Calculations on the (11-20) surface of Al2Ni in P-3m1 (5.6 Å film) with DFT (PBEsol) (remark: doubtful: the k-mesh, or the interpolation on it, may be too coarse) yield an electronic DOS in a window of about ±0.2 eV centered on the Fermi energy of 0.650 states/eV per atom.
Calculations on Ta incorporated on the Hf sublattice (Ta_Hf) in HfZrTi2N4 in I4/mmm (1 in 4) with DFT (PBE) (remark: doubtful: it includes the strain energy of another functional's geometry) yield an energy of substitution of 1.44 eV.
With AM05, we obtain for the NiPdSi2 (100) surface in Pmn21 (8.5 Å film) (remark: doubtful: it includes the strain energy of another functional's geometry) an E_surf of 1.91 J m⁻².
With DFT (PBEsol), we obtain for the (100) surface of Mo2SiGe in P21 (14.8 Å film) a work function φ of 4.42 eV.
With WC, we obtain for Cu3Au-type PtNi3 a net magnetization of 0.58 μB/atom. Measurements on PtNi3 (Pm-3m) find a saturation moment per atom of 0.38 μB (Cu3Au type (L1_2), ordered, annealed, ordered; extrapolated to 0 K).
Calculations on the CdZnTe2 (11-20) surface in P3m1 (9.0 Å film) with HSE06@PBE yield an ionization potential of 5.87 eV.
With DFT-LDA, we obtain for the (110) surface of SnSeS in Imma (8.1 Å film) (remark: doubtful: it includes the strain energy of another functional's geometry) an E_surf of 0.43 J m⁻².
With DFT (PBE), we obtain for Ba incorporated on the Cs sublattice (Ba_Cs) in CsHg2 in Fd-3m (1 in 8) (remark: doubtful) an energy of substitution of -0.33 eV.
Calculations on the (10-10) surface of Hf2CO in R-3m (5.6 Å film) with DFT (PBEsol) yield a mean distance to the closest neighbouring atom of 2.099 Å, a geometric slab thickness excluding atomic radii of 4.537 Å and a minimum nearest-neighbour distance of 2.060 Å.
Calculations on a (001)-oriented film of zirconium dioxide (about 8 Å thick) with DFT (PBEsol) yield an electron affinity of 3.25 eV.
Calculations on a neutral Ga-on-In antisite in In2GaAlO6 in P-6m2 (30-atom cell, from the pure elements) with RPBE (remark: doubtful: it includes the strain energy of another functional's geometry) yield a defect formation enthalpy ΔH_f of -1.00 eV.
Calculations on CaCrO4 in I41/amd with B3LYP yield a calculated minimum vertical band gap of 3.938 eV.
Calculations on VMoCo4 in C2/m with DFT (PBE) yield a mean separation ⟨d⟩ between cobalt and its 12 closest neighbors of 2.551 Å.
With DFT (PBE), we obtain for ferroelectric lithium tantalate a calculated band-gap energy of 3.71 eV. In experiments on it, the band gap is 4.53 eV (powder, diffuse reflectance).
With r2SCAN meta-GGA, we obtain for a (001)-oriented film of CoFe (about 8 Å thick ({110} on the underlying cubic axes), with Mn for the outermost Fe) a net magnetization of 2.73 μB/atom.
With DFT (PBE), we obtain for the (110) surface of WAs2 in C2/m (6.2 Å film) a work function φ of 4.74 eV.
With DFT-LDA, we obtain for Ti2Ag in I4/mmm an electronic DOS in a window of about ±0.2 eV centered on the Fermi energy of 0.740 states/eV per atom and an average band velocity magnitude at E_F of 3.295 10⁵ m/s.
Calculations on the wurtzite cadmium telluride (11-20) surface (11.5 Å film) with SCAN (remark: doubtful: it includes the strain energy of another functional's geometry) yield an E_surf of 0.24 J m⁻².
With DFT (PBE), we obtain for WC-type niobium nitride a lattice constant a of 2.961 Å, a lattice parameter c of 2.882 Å, a mass per unit volume of 8.111 g/cm^3, a mean distance to the closest neighbouring atom of 2.236 Å and a minimum nearest-neighbour distance of 2.236 Å. In experiments on it, a = 2.94, c = 2.79 Å (diffraction). In experiments on NbN (δ, cubic, B1 (rock-salt), Fm-3m), the density is 8.47 g/cm³ (calculated from X-ray lattice constants).
Calculations on the B1 zinc oxide (001) surface (6.4 Å film) with DFT (PBEsol) yield a mean distance to the closest neighbouring atom of 2.120 Å, a geometric slab thickness excluding atomic radii of 4.297 Å and a minimum nearest-neighbour distance of 2.102 Å.
With DFT (PBEsol), we obtain for HfTiSi2 in R-3m a cell volume per atom of 17.1 Å³/atom.
Calculations on W incorporated on the Hf sublattice (W_Hf) in NaCl-type hafnium carbide (1 in 16) with r2SCAN meta-GGA yield a lattice constant a of 4.612 Å, an average bond length at the dopant site (6 nearest neighbors) of 2.241 Å and a change in cell volume per atom of -1.432 %.
Calculations on a sheet of Hf3SSe5 in R3 (2 layers) with r2SCAN+D3(BJ) yield an ionization potential of 6.00 eV.
Calculations on a sheet of r-BN in R3m (1 layer) with vdW-DF2 yield a cleaving energy of 0.40 J m⁻².